Simulation summary

N12 gives hexagonal tungsten disilicide (uniaxial [11-20] strain of +1.6%, laterally clamped) (remark: without LO-TO splitting) a highest-frequency Γ mode without LO–TO splitting of 412 cm^-1. Experiment gives WSi2 (I4/mmm) a highest zone-centre phonon of 450 cm⁻¹ (film, Raman scattering).

DFT (PBEsol) gives CsBiSTe in R3m (remark: without LO-TO splitting) a highest-frequency Γ mode without LO–TO splitting of 203 cm^-1.